Computed values

TeI₄ (tellurium(IV) iodide) [I4₁/amd, tetragonal] | vdW-DF-cx | unit-cell parameter a 16.734 Å | unit cell dimension c 11.640 Å; vs experiment: a = 16.12, c = 11.2 Å (tetragonal, X-ray diffraction)
olivine lithium magnesium orthophosphate | r2SCAN0 | unit-cell parameter a 10.060 Å | unit-cell edge length b 5.855 Å | unit cell dimension c 4.650 Å; vs experiment: a = 10.147, b = 5.909, c = 4.692 Å (diffraction, on the paper's own axes)
perovskite potassium zinc trifluoride [Pm3̄m, cubic] | r2SCAN+D3 | unit-cell parameter a 4.031 Å; vs experiment: a = 4.055 Å
ScCl₃ (scandium trichloride) [R3̄, rhombohedral] | revTPSS (remark: it relaxed far from the starting structure) | unit-cell parameter a 6.457 Å | unit cell dimension c 22.094 Å; vs experiment: a = 6.384, c = 17.78 Å (BiI3 type)